At the DFT (PBE) level, Ti4TeS3 (P-6m2) shows an atomic volume of 16.4 Å³ per atom.

According to PET-MAD-S 1.6 (machine-learned potential), TiCrP (#189) has an atomic volume of 12.7 Å³ per atom. In experiments on it, the volume is 12.96 Å³/atom (diffraction).

At the MACE-MPA-0 (machine-learned potential) level, SnSiO4 (#65) (ε_biax = -3% in the (100) plane) shows an atomic volume of 9.8 Å³ per atom.

At the MACE-MPA-0 (machine-learned potential) level, KSbO2 (#166) shows an atomic volume of 17.3 Å³ per atom.

According to PET-MAD-S 1.6 (machine-learned potential), SnGe2Si3N8 (#6) (ε_biax = +1.2% in the (010) plane) has an atomic volume of 12.1 Å³ per atom.

According to DFT (PBEsol), dirhodium trioxide (#167) (ε_biax = +0.5% in the (10-10) plane) has an atomic volume of 10.6 Å³ per atom.

According to Stillinger-Weber (force field), Hg3Zn5S8 (#6) (+2% uniaxial deformation along [010]) has an atomic volume of 21.9 Å³ per atom.

At the PET-OMat-S (machine-learned potential) level, PbSi7C8 (R3m) (-0.5% biaxial strain in the (0001) plane) shows an atomic volume of 11.3 Å³ per atom.

According to DFT (r2SCAN), rock-salt MgS (Fm-3m) has an atomic volume of 17.5 Å³ per atom. Experiment gives it a volume of 17.61 Å³/atom (diffraction).

At the DFT (LDA) level, SnCdO2 (Cm) shows an atomic volume of 15.3 Å³ per atom.

At the PET-MAD-S 1.6 (machine-learned potential) level, AgSbS2 (R-3m) shows an atomic volume of 21.3 Å³ per atom. In the lab, AgSbS2 (C2/c) shows a volume of 23.17 Å³/atom (diffraction).

At the DFT (LDA) level, VMoN2 (#187) (ε_biax = +1% in the (0001) plane) shows an atomic volume of 9.2 Å³ per atom.

According to PET-OMat-S (machine-learned potential), Fe3PdNi2 (C2/m) (-2% biaxial strain in the (001) plane) has an atomic volume of 11.9 Å³ per atom.

At the DFT (PBEsol) level, HfSnSe4 (#166) shows an atomic volume of 24.3 Å³ per atom.

According to optB86b-vdW, Pd4GeSi (#12) has an atomic volume of 15.9 Å³ per atom.

According to PET-OMAD-S (machine-learned potential), stannite copper cadmium germanium selenide (#121) has an atomic volume of 22.6 Å³ per atom.